CMgTiZr$_{2}$ [P4/mmm] / r2SCAN / volume: 18.0 A^3/atom
AlIn$_{4}$P$_{5}$ [I$\bar{4}$m2] / LDA / computed E$_{g}$ (direct): 0.772 eV; vs experiment: Al0.2In0.8P (P63mc): band gap = 1.8 eV (nanostructure, 300 K, broad cathodoluminescence peak assigned to the shell)
zirconium mononitride [P$\bar{6}$2m] / LDA / lowest Γ-point phonon frequency excluding acoustic modes (imaginary reported as negative): 157.6 cm-1
C$_{3}$CrSiTi [P3m1], on the lattice of WTiSiC3 / r2SCAN / avg. NN distance r$_{NN}$: 1.955 Å / average nearest-neighbor distance at the 4-coordinate Cr site: 1.985 Å
CaF$_{4}$Pb [P4/mmm] / PBEsol0 / highest Γ-point phonon frequency of the simulation cell: 378.2 cm-1 / mixing energy relative to CaF$_{2}$ and PbF$_{2}$ in the Fm$\bar{3}$m structure: 19.95 meV/atom
barium monoxide [P4$_{2}$/mnm] / PBEsol / computed E$_{g}$ (direct): 1.850 eV; vs experiment: BaO (NaCl type, Fm-3m): smallest direct gap = 3.98 eV (single crystal, 2 K, direct gap at X point)
GaTi$_{2}$ [I4/mmm] / BLYP / computed band gap: 0.00 eV
rhombohedral double perovskite Ba$_{2}$BiO$_{6}$Sb, +1% biaxial strain in the (0001) plane / r2SCAN / energy relative to the unstrained structure: 2.205 meV/atom / mean in-plane normal stress in the tension-positive convention: 2.227 GPa